First-principles data

According to GGA-PBEsol, CdHgS2 (cadmium mercury sulfide) (Cm) (uniaxial strain ε = +1% along [100]) has a volume of 25.2 Å³ per atom.
According to HSE06@PBE, Zn2SSe (P3m1) ((0001) biaxial strain, ε_∥ = -4.5%, ε_⊥ = 0) has a calculated band gap of 2.75 eV.
As measured, GaN (P63mc) has a volume of 11.52 Å³/atom (diffraction). According to GGA-PBE, zinc-blende GaN has a volume of 11.9 Å³ per atom.
At the GGA-PBEsol level, CaPbNb2O6 (Amm2) (-4.5% uniaxial strain along [100]) shows a volume of 12.5 Å³ per atom.
According to PW91, PbCdS2 (lead cadmium sulfide) (R3m) (P = 4 GPa) has a hole mass (harmonic mean over directions) of 0.793 m_e.
According to GGA-PBE, CoNi3Ge8 (cobalt nickel germanide) (P4/mmm) (remark: doubtful: it includes the strain energy of another functional's geometry) has a formation energy of -0.14 eV per atom.
According to PBE+U, Ca3Ti2VO9 (calcium titanium vanadium oxide) (Cmcm) has a lattice constant a of 5.612 Å, a lattice constant b of 9.352 Å and a lattice constant c of 13.50 Å.
According to optB88-vdW, a sheet of CoBr2 (+1.6% uniaxial strain along a shortest lattice vector) has a work function of 5.94 eV.
According to GGA-PBEsol, Mn2Au intermetallic (Cmcm) has a net magnetic moment of 0.00 μB per atom.
At the GGA-PBE level, Sc3AlN4 (scandium aluminum nitride) (Pm) (uniaxial strain ε = +1% along [100]) shows a hole mass (harmonic mean over directions) of 0.428 m_e, an energy relative to the unstrained cell of 0.468 meV/atom and a uniaxial stress, positive in tension of 1.276 GPa.
At the GGA-PBE level, TaNbN2 (tantalum niobium nitride) (P-6) (biaxial ε_∥ = -2.4%, (0001) plane) shows a lattice constant a of 5.110 Å, a lattice constant c of 5.911 Å, a density of 11.25 g/cm³, a mean distance to the nearest neighbour of 2.068 Å, a shortest distance from Ta to its first shell of neighbours of 2.148 Å and a longest distance from Ta to its first shell of neighbours of 2.155 Å.
Measurements on Ba (Im-3m) find a = 5.025 Å (293 K) and a density of 3.59 g/cm³. According to GGA-PBEsol, bcc Ba has a lattice constant a of 4.889 Å, a density of 3.903 g/cm³ and a mean distance to the nearest neighbour of 4.234 Å.